monoclinic CoRuO₂(BO₃) (No. 9) by r2SCAN+U → ρ 5.20 g cm⁻³, ΔE vs. competing phases 71 meV per atom
CaZn2CoTe4 (P3m1) by r²SCAN (remark: the magnetic order is undecided) → site magnetic moment (max.) 2.19 μ_B, saturation magnetisation μ_0M_s 0.09 T, abs((N_↑ − N_↓)/(N_↑ + N_↓)) at E_F 14 %, FM stabilisation energy against the most favourable competing order 0.0 meV per magnetic atom
rhombohedral CaMgSe₂ (No. 166) by r2SCAN+rVV10 → B_0 60 GPa
trigonal Al₃SbO₆ (No. 147) by r2SCAN+rVV10 → V/N 11.1 Å^3/atom
orthorhombic W₅Mo (No. 65) by r²SCAN → V/N 15.9 Å^3/atom
tetragonal CaCu₂ZnO₄ (No. 131) by HSE → calculated lowest direct bandgap 2.73 eV
rhombohedral TlSbTe₂ (No. 166) by r2SCAN+rVV10 → heat of formation -0.20 eV atom⁻¹
tetragonal LuFeCuGe₂ (No. 119) by GGA-PBEsol → heat of formation -0.43 eV atom⁻¹
CsTl2Fe3O6 (P21) by r2SCAN+rVV10 → stabilisation energy of the lowest-energy order found (collinear or non-collinear) with respect to the candidate's own magnetic order 28.7 meV per magnetic atom, energy gain of noncollinear order at fixed geometry 22.8 meV per magnetic atom, angle between moments on the nearest non-collinearly aligned neighbours 156 degrees, stabilisation energy of non-collinear magnetic order with respect to the lowest-energy collinear order 28.7 meV per magnetic atom, energy lowering from the most stable planar or collinear to a non-coplanar spin structure 0.0 meV per magnetic atom, energy of the FM state above the lowest magnetic order (collinear or noncollinear) 446 meV per magnetic atom
orthorhombic Pd₈As (No. 65) by r²SCAN → B_0 173 GPa
orthorhombic HfTa₂O₇ (No. 33) by r2SCAN+rVV10 → calculated lowest direct bandgap 3.11 eV
orthorhombic CrI₂ (No. 36) by r2SCAN+rVV10 → V/N 33.4 Å^3/atom; vs measured: volume 33.43 Å³/atom (diffraction)
monoclinic Mg₃GaN₃ (No. 12), (100) slab by r²SCAN → surface energy σ 0.86 J/m²
monoclinic GeB₂Se₅ (No. 15) by r2SCAN+rVV10 → total magnetic moment per atom 0.00 μB/atom
hexagonal CoAuO₂ (No. 194), (11-20) slab, NSP calculation by r²SCAN → surface energy σ 1.67 J/m²
cubic Sc₄Mn₂CH (No. 227), NSP calculation by r²SCAN → ρ 4.30 g cm⁻³, cohesive energy 3.92 eV atom⁻¹, D(E_F) 1.14 per eV per atom
orthorhombic Zn₄TiO₅ (No. 36) by r2SCAN+U → heat of formation -1.97 eV atom⁻¹
Ti2SiO6 (P42/mnm) by r2SCAN+U → total magnetic moment per atom 0.00 μB/atom
ScPd2Al (Pnma) by r²SCAN → ρ 7.06 g cm⁻³, ΔE vs. competing phases 89 meV per atom, cohesive energy 4.83 eV atom⁻¹, D(E_F) 0.59 per eV per atom
trigonal BeSnBi₂ (No. 156) by r2SCAN+rVV10 → V/N 28.4 Å^3/atom
PuCmFe4 (P-3m1) by r²SCAN → V/N 16.7 Å^3/atom
orthorhombic Hf₃PtC₂ (No. 63), (021) slab by r²SCAN → surface energy σ 2.15 J/m²
monoclinic Ni₂IrO₅ (No. 7) by r2SCAN+U → total magnetic moment per atom 0.25 μB/atom
monoclinic GeBPO₅ (No. 14) by r2SCAN+rVV10 → calculated lowest direct bandgap 3.89 eV